B3 AlSb, +1% uniaxial strain along [110]
functional: PBEsol+D3(BJ)
volume: 29 Å³/atom
experimental value: unstrained AlSb (F-43m): volume 28.86 Å³/atom (diffraction)

HfSH$_2$ (space group Pmn2$_1$), on the lattice of HfSeH2
functional: HSE
calculated smallest direct gap: 0.835 eV